{"formula": "CuAuK4AsP", "sg": "Cm", "xc": "HSE06 hybrid DFT", "cell volume per atom [Å³ per atom]": 28.3}
{"formula": "TiAl2", "sg": "Pmmn", "xc": "DFT (PBEsol)", "cell volume per atom [Å³ per atom]": 16.3, "expt.": "TiAl2 (Cmmm): volume 16.09 Å³/atom (diffraction)"}
{"formula": "Pt2LaMg2", "sg": "Fmmm", "xc": "SevenNet-l3i5 (machine-learned potential)", "cell volume per atom [Å³ per atom]": 21.1}
{"formula": "InCr5V6", "sg": "Immm", "xc": "HSE06 hybrid DFT", "cell volume per atom [Å³ per atom]": 12.8}
{"formula": "La5CoAu2", "sg": "Pbam", "xc": "r2SCAN meta-GGA", "cell volume per atom [Å³ per atom]": 29.1}
{"formula": "Mo4W2Nb", "sg": "I4mm", "xc": "DFT (PBEsol)", "cell volume per atom [Å³ per atom]": 15.7}
{"formula": "Al3NiMn2", "sg": "P4/mmm", "xc": "SevenNet-0 (machine-learned potential)", "cell volume per atom [Å³ per atom]": 12.9}
{"formula": "CuCaO2", "sg": "Cmmm", "xc": "r2SCAN meta-GGA", "cell volume per atom [Å³ per atom]": 12.0}
{"formula": "Pd9Co3V8", "sg": "Cm", "xc": "PET-OMat-S (machine-learned potential)", "cell volume per atom [Å³ per atom]": 13.8}
{"formula": "ZnGa2S2TeSe", "sg": "P1", "xc": "HSE06 hybrid DFT", "cell volume per atom [Å³ per atom]": 24.4}
{"formula": "TiWHf2C4", "sg": "R3m", "xc": "PET-OMat-S (machine-learned potential)", "cell volume per atom [Å³ per atom]": 11.4}
{"formula": "AlHf6As2", "sg": "P-62m", "xc": "HISS", "cell volume per atom [Å³ per atom]": 19.4}
{"formula": "LiBeSb", "sg": "P4/nmm", "xc": "HSE06 hybrid DFT", "cell volume per atom [Å³ per atom]": 17.8, "expt.": "LiBeSb (P63mc): volume 16.78 Å³/atom (diffraction)"}
{"formula": "SrBa", "sg": "I4_1/amd", "xc": "r2SCAN meta-GGA", "cell volume per atom [Å³ per atom]": 59.8}
{"formula": "Ca2Ti3PbO10", "sg": "P-1", "xc": "MACE-MPA-0+D3(BJ) (machine-learned potential)", "cell volume per atom [Å³ per atom]": 13.2}
{"formula": "CdSrSbBr", "sg": "C2/m", "xc": "PET-MAD-S 1.6 (machine-learned potential)", "cell volume per atom [Å³ per atom]": 32.7}